First-principles data

1. ordered WSe0.25S1.75 [R3m, #160], +1% biaxial strain in the (0001) plane, other dimensions held: PBE+D3(BJ) calculated Eg 0.91 eV
2. Hf2ZrSnSe8 [I-42m]: HSE06@PBE calculated Eg 1.27 eV
3. LaYNb2O8 (lanthanum yttrium niobium oxide) [C2, #5], -1.5% uniaxial strain along [010]: HSEsol calculated Eg 5.21 eV
4. M'-type YTaO4, +0.5% uniaxial strain along [010]: PBE calculated Eg 4.05 eV; vs experiment: YTaO4 (P2/c): optical gap = 5.1 eV (at an unstated temperature, from absorption and luminescence, on a powder)
5. w-BN [P63mc]: PBE calculated Eg 5.22 eV; vs experiment: BN (phase not stated): band gap = 6.0 eV (indirect)
6. ordered ZnSe0.5Te0.5 [P3m1, #156], at 4 GPa: HSE06@PBE calculated Eg 1.50 eV; vs experiment: ZnSe0.5Te0.5 (alloy, F-43m) at ambient pressure: band gap = 2.12 eV
7. B2Al3As4Sb [Cm, #8]: PBE0 (remark: doubtful: the step to a band edge, which was taken from another method's bands, may not hold here) calculated Eg 0.48 eV
8. CsRbPdIBr5 [Imm2, #44]: GLLB-SC calculated Eg 0.83 eV
9. InAlO3 (indium aluminum oxide) [Cc, #9]: PBE calculated Eg 2.21 eV
10. PtV2P2Br2 [C2/m, #12], +2% uniaxial strain along [100]: PBE calculated Eg 0.00 eV
11. PbZnSSe [P-6m2]: r2SCAN+rVV10 calculated Eg 0.00 eV
12. Pb4HgSnTe6 [P-3m1]: PBE0 calculated Eg 1.01 eV
13. Na2TaNbO6 (sodium tantalum niobium oxide) [P4/m, #83]: mBJ calculated Eg 3.03 eV
14. ordered Hf0.5Zr0.5Cl4 [P2, #3], +1.5% biaxial strain in the (001) plane, other dimensions held: PBE0@PBE calculated Eg 6.02 eV
15. InGaN2 [Cm]: PBEsol calculated Eg 0.46 eV; vs experiment: In0.5Ga0.5N (alloy, wurtzite, P63mc): band gap = 1.75 eV (film, 295 K, optical absorption)
16. Zn4SSe2Te [I-4, #82], +0.75% uniaxial strain along [100]: GLLB-SC calculated Eg 2.06 eV
17. rhombohedral BaTiO3 [R3m, #160], +3% shear strain between [0001] and [11-20]: LDA calculated Eg 2.36 eV; vs experiment: unstrained BaTiO3 (tetragonal, P4mm): band gap = 3.3 eV
18. InGa2Al3Sb6 [Pm]: HSE06@PBE calculated Eg 1.12 eV
19. GeSiN2O [Cc, #9], +0.5% biaxial strain in the (100) plane: PBE0@PBE calculated Eg 5.89 eV
20. Al4PAs2Sb [Pmm2, #25]: PBEsol calculated Eg 0.83 eV
21. CoNiAl intermetallic [I4mm, #107], +1.5% uniaxial strain along [110]: PBE calculated Eg 0.00 eV
22. cubic perovskite SrRuO3, at 2.5 GPa: HSE06 calculated Eg 0.00 eV; vs experiment: SrRuO3 (Pnma) at ambient pressure: band gap = 0 eV (a metal, no gap)
23. EuGa2Al2 intermetallic [I4/mmm, #139]: PBE calculated Eg 0.00 eV
24. HfZrSi2O8 [Cmm2, #35]: PBEsol calculated Eg 2.76 eV